When CaLaCuSe3 in P21/m is calculated with DFT (PBEsol), the volume is 25 Å³ per atom.

We ran DFT (r2SCAN) on MoWIrCo in P4/mmm (superlattice period 1 + 1) and found that its electronic density of states near the Fermi level (within about 0.4 eV) is 0.583 states/eV per atom.

When SnGeSe4 in I-4 (superlattice period 3 + 3) is calculated with DD-PBE0, the onset energy of strong light absorption (abs. coeff. 10/μm) is 2.712 eV, the spectral reflectance at 589 nm is 23.91 %, the index of refraction at 589 nm is 2.914, the extinction coefficient at 589 nm is 0.000, the index of refraction at 193 nm is 1.857 and the extinction coefficient at 193 nm is 1.689.

When TiCrMn in I4mm is calculated with optB86b-vdW, the formation energy is -0.2 eV/atom.

We ran hybrid DFT (HSE06) on Fe4CoIr7 in Cmmm (remark: not the ground state; doubtful: it includes the strain energy of another functional's geometry) and found that its formation energy is 0.0 eV/atom.

We ran DFT (r2SCAN) on scheelite-type BaMoO4 and found that its volume is 17 Å³ per atom. As measured, it has a volume of 16.67 Å³/atom (298 K, diffraction).

We ran SevenNet-l3i5 (machine-learned potential) on Sr4AgAuO4F2 in C2/m and found that its modulus of rigidity (Hill average) is 15.52 GPa, its Hill Young's modulus EH is 42.62 GPa, its highest Gamma-point phonon wavenumber of the calculated cell is 517.0 cm⁻¹, its ν_VRH is 0.373, its vL (polycrystal) is 3.806 km s⁻¹ and its polycrystalline shear wave velocity is 1.712 km s⁻¹.

When SnPbO2 in Pm (superlattice period 3 + 3) is calculated with hybrid DFT (HSE06), the computed band gap is 2.3 eV.

When TaMo3 in Immm is calculated with DFT (r2SCAN), the volume is 16 Å³ per atom.

We ran LAK on Ni2PdPtSi2 in P4mm (1 + 1 superlattice) and found that its electronic density of states near the Fermi level (within about 0.4 eV) is 0.188 states/eV per atom.

When CaYS2 in P4/mmm is calculated with DFT (r2SCAN), the calculated density is 3.680 g cm⁻³, the avg. NN distance rNN is 2.791 Å, the cell parameter a is 3.951 Å, the unit-cell edge length c is 5.582 Å and the average distance from S to its 6 nearest neighbors is 2.793 Å.

We ran hybrid DFT (HSE06) on BaCu3Si in P4/nmm and found that its formation energy is -0.2 eV/atom.

When Ti2Ni2SiGe in Pmc21 (4 + 4 superlattice) is calculated with DFT (PBEsol), the formation energy is -0.8 eV/atom.

When Ga2AsP in Pmc21 (1 + 1 superlattice) is calculated with HSE03, the computed band gap is 1.6 eV. Experiment gives Ga2AsP (alloy, F-43m) a band gap of 2.0 eV (300 K).

When MgPb2SnS4 in C2/m is calculated with DFT (PBEsol), the volume is 23 Å³ per atom.

When LaPdGaN in P4/nmm is calculated with SCAN, the electronic density of states near the Fermi level (within about 0.4 eV) is 0.311 states/eV per atom.